Calculated properties

HISS gives InMg (space group P4/mmm, no. 123) a calculated band gap of 0.00 eV.

DFT (r2SCAN) predicts that CuZn3Te4 (space group P-43m) (+2% biaxial strain in the (110) plane, other dimensions held) (remark: without LO-TO splitting) has an ω_max(Γ) of 168 cm⁻¹.

DFT (r2SCAN) predicts that Ni₂Sn (space group Fd3̄m, no. 227) has a mean atomic volume of 13.7 Å³/atom.

r2SCAN+rVV10 predicts that Lu₂N₂Zr (space group R3̄m, no. 166) has a calculated band gap of 0.00 eV.

DFT (r2SCAN) predicts that Nb2RuNi (space group P4/mmm) (on the lattice of W2RuNi) has a magnetic moment of 0.00 μB/atom.

HSEsol gives Rb2SeCl6 (space group Fm-3m) a calculated direct band gap of 3.575 eV.

DFT (r2SCAN) gives Cd₂Mg₄SeTe₅ (space group P1, no. 1) a formation energy per atom of -0.94 eV atom⁻¹.

hybrid DFT (HSE06) gives Al₃NiY₃Zn₂ (space group P6̄2m, no. 189) a calculated band gap of 0.00 eV.

SCAN+rVV10 gives AuSe₂ (space group P6₃/mmc, no. 194) a mean atomic volume of 23.6 Å³/atom.

rSCAN predicts that full-Heusler AuBa₂Sb (+4.5% biaxial strain parallel to (001)) has a mean atomic volume of 38.3 Å³/atom.

TPSS predicts that MoRu₃Si₂ (space group P4/mmm, no. 123) has a density of states within about 0.2 eV of the Fermi energy of 0.392 states/eV per atom.

DFT (r2SCAN) predicts that chalcostibite CuSbS2 (space group Pnma) has a calculated band gap of 0.96 eV. In experiments on it, the band gap is 1.5 eV.

hybrid DFT (HSE06) gives HfRuZr₄ (space group P4/mmm, no. 123) a formation energy per atom of -0.22 eV atom⁻¹.

HSE12s predicts that AlAuIrZr (space group F4̄3m, no. 216) (remark: without LO-TO splitting) has an ω_max(Γ) of 238 cm⁻¹.

DFT (PBEsol) predicts that Fr2NbSeI3Cl2 (space group Cm) has a formation energy per atom of -1.29 eV atom⁻¹.

r2SCANh gives SnC (space group P42/mnm) (+1% uniaxial strain along [001]) a calculated direct band gap of 1.730 eV.

DFT (r2SCAN) predicts that FeGa₂Te₄ (space group P4̄2m, no. 111) (remark: not the ground state) has a magnetic moment of 0.57 μB/atom.

DFT (r2SCAN) gives BaCl₃S₃Sr₂Tl₃ (space group Cm, no. 8) (-2% biaxial strain parallel to (001)) a calculated direct band gap of 3.253 eV.

DFT (PBEsol) gives GeMgS₂ (space group R3̄m, no. 166) a mean atomic volume of 18.6 Å³/atom.

DFT (PBEsol) predicts that B₂RhRu₂Y (space group Cmmm, no. 65) has a bulk modulus of 237 GPa.

EAM (force field) predicts that Ag₂Al₂Mg (space group C2/m, no. 12) (remark: doubtful: it relaxed to a cell whose proportions differ from the given one's by over 8%) has a mean atomic volume of 18.3 Å³/atom.

MACE-MPA-0 (machine-learned potential) gives CdPt (space group P4/mmm) a highest zone-center phonon frequency of the computed cell of 153.7 cm⁻¹.

AM05 predicts that LiMgN (space group P4₂/mmc, no. 131) has a calculated direct band gap of 1.070 eV. When LiMgN (alloy, Fm-3m) is measured, the band gap is 3.3 eV.

hybrid DFT (HSE06) gives Sr2NiCuAs2 (space group P-6m2) (remark: without LO-TO splitting) an ω_max(Γ) of 223 cm⁻¹.